First-principles data

Compound & Symmetry & System & Functional & Remark & Result & lab value \\
\hline
thallium mercury tin selenide Tl$_2$HgSnSe$_4$ & I$\bar{4}$2m & - & HSE06 hybrid DFT & - & calculated largest E$_g$ near the Fermi energy 1.307 eV; calculated E$_{gap}$ (HOMO-LUMO) 1.307 eV & band gap = 1.26 eV \\
K$_2$PdF$_3$Cl & Amm2 & neutral Cl-site vacancy (V$_\text{Cl}$), 28-atom simulation cell & DFT (PBEsol) & - & calculated largest E$_g$ near the Fermi energy 1.574 eV; calculated E$_{gap}$ (HOMO-LUMO) 0.701 eV & - \\
lithium copper chloride Li$_3$CuCl$_4$ & R3m & - & HSE06 hybrid DFT & - & calculated largest E$_g$ near the Fermi energy 3.674 eV; calculated E$_{gap}$ (HOMO-LUMO) 3.674 eV & - \\
gallium aluminum arsenide GaAl$_3$As$_4$ & P3m1 & - & HSE06 hybrid DFT & - & calculated largest E$_g$ near the Fermi energy 1.892 eV; calculated E$_{gap}$ (HOMO-LUMO) 1.892 eV & Ga0.25Al0.75As (alloy, F-43m): band gap = 2.0 eV (300 K, indirect, Schottky barrier photoresponse) \\
Sr2RuAlO6 & Fm-3m & La substituting for Sr, 1 in 8 & r2SCAN meta-GGA & not the ground state & calculated largest E$_g$ near the Fermi energy 0.438 eV; calculated E$_{gap}$ (HOMO-LUMO) 0.000 eV & - \\
SrSiO3 & P-1 & Y substituting for Sr (site 3 of 3), 1 in 6 & DD-r2SCANH & - & calculated largest E$_g$ near the Fermi energy 5.492 eV; calculated E$_{gap}$ (HOMO-LUMO) 1.998 eV; net μ$_{spin}$ per cell 1 Bohr magnetons; largest single-site spin moment (m$_{max}$) 0.337 Bohr magnetons & - \\
Rb-Mg-Bi compound RbMgBi & P4/nmm & Sb dopant on a Bi site (Sb$_\text{Bi}$), 1 of 8 replaced & HSE06 hybrid DFT & - & calculated largest E$_g$ near the Fermi energy 0.977 eV; calculated E$_{gap}$ (HOMO-LUMO) 0.977 eV & - \\
MgAl2O4 & Cmcm & - & DFT-LDA & - & calculated largest E$_g$ near the Fermi energy 5.037 eV; calculated E$_{gap}$ (HOMO-LUMO) 5.037 eV & - \\
chalcopyrite cadmium silicon phosphide & - & Pd dopant on a Cd site (Pd$_\text{Cd}$), 1 of 10 replaced & r2SCAN+rVV10 & doubtful & calculated largest E$_g$ near the Fermi energy 0.709 eV & undoped CdSiP2 (I-42d): band gap = 2.2 eV \\
CsCl-type cesium auride & - & Zn dopant on an Au site (Zn$_\text{Au}$), 1 of 16 replaced & DFT (PBEsol) & - & calculated largest E$_g$ near the Fermi energy 0.738 eV; calculated E$_{gap}$ (HOMO-LUMO) 0.000 eV & undoped CsAu (Pm-3m): optical gap = 2.6 eV (optical absorption) \\
Cd$_3$O$_2$S & Cc & - & r2SCAN meta-GGA & - & calculated largest E$_g$ near the Fermi energy 0.419 eV; calculated E$_{gap}$ (HOMO-LUMO) 0.419 eV & - \\
scandium silver zirconium selenide ScAgZrSe$_4$ & Imma & - & HSE06 hybrid DFT & - & calculated largest E$_g$ near the Fermi energy 0.983 eV; calculated E$_{gap}$ (HOMO-LUMO) 0.983 eV & - \\
molybdenum trioxide-II & P2$_1$/m & P dopant on a Mo site (P$_\text{Mo}$), x_P = 6.25% & r2SCAN+rVV10 & - & calculated largest E$_g$ near the Fermi energy 1.302 eV; calculated E$_{gap}$ (HOMO-LUMO) 1.033 eV & undoped MoO3 (α, orthorhombic): band gap = 3.0 eV (bulk, approximate value) \\
Ba3Zr2PbO9 & P-3m1 & - & DFT (PBEsol) & - & calculated largest E$_g$ near the Fermi energy 2.939 eV; calculated E$_{gap}$ (HOMO-LUMO) 2.939 eV & - \\
titanium iron arsenide Ti$_2$Fe$_3$As$_2$ & R3m & Y dopant on a Ti site (Y$_\text{Ti}$) (13-fold site), x_Y = 12.5% & r2SCAN meta-GGA & - & calculated largest E$_g$ near the Fermi energy 0.734 eV; calculated E$_{gap}$ (HOMO-LUMO) 0.000 eV & - \\
yttrium bismuth oxide Y$_3$BiO$_6$ & R$\bar{3}$ & - & HSE06 hybrid DFT & - & calculated largest E$_g$ near the Fermi energy 3.840 eV; calculated E$_{gap}$ (HOMO-LUMO) 3.840 eV & - \\
Ca$_2$AgO$_6$At & R3 & neutral antisite At on the Ag sublattice (At$_\text{Ag}$), 40-atom simulation cell & r2SCAN+rVV10 & - & calculated largest E$_g$ near the Fermi energy 0.658 eV; calculated E$_{gap}$ (HOMO-LUMO) 0.000 eV & - \\
TiO$_2$ (titanium dioxide) & I4/m & Cl dopant on an O site (Cl$_\text{O}$) (2-fold site), 1 of 24 replaced & DFT (PBEsol) & - & calculated largest E$_g$ near the Fermi energy 1.534 eV; calculated E$_{gap}$ (HOMO-LUMO) 0.000 eV & TiO2 (TiO2(B)): band gap = 3.0 eV (n-type) \\
zinc gallate spinel & - & Zr dopant on a Ga site (Zr$_\text{Ga}$), 1 of 8 replaced & GAM & - & calculated largest E$_g$ near the Fermi energy 2.278 eV; calculated E$_{gap}$ (HOMO-LUMO) 0.000 eV & - \\
CuSO$_3$ & C2/m & - & HISS & doubtful & calculated largest E$_g$ near the Fermi energy 3.656 eV & - \\
Mg11ScB4N12 & Cm & close pair & DFT (PBEsol) & - & calculated largest E$_g$ near the Fermi energy 0.877 eV; calculated E$_{gap}$ (HOMO-LUMO) 0.877 eV & - \\
magnesium cadmium zinc selenide Mg$_3$Cd$_2$Zn$_3$Se$_8$ & Pm & - & HSE06 hybrid DFT & - & calculated largest E$_g$ near the Fermi energy 2.336 eV; calculated E$_{gap}$ (HOMO-LUMO) 2.336 eV & - \\
scandium carbide Sc$_4$C$_3$ & I$\bar{4}$3d & Sb dopant on a Sc site (Sb$_\text{Sc}$), 1 of 16 replaced & r2SCAN meta-GGA & - & calculated largest E$_g$ near the Fermi energy 0.863 eV; calculated E$_{gap}$ (HOMO-LUMO) 0.863 eV & - \\
AgNCO & P2$_1$/m & neutral O-site vacancy (V$_\text{O}$), 32-atom simulation cell & HSE06+D3(BJ) & - & calculated largest E$_g$ near the Fermi energy 3.492 eV; calculated E$_{gap}$ (HOMO-LUMO) 3.492 eV & - \\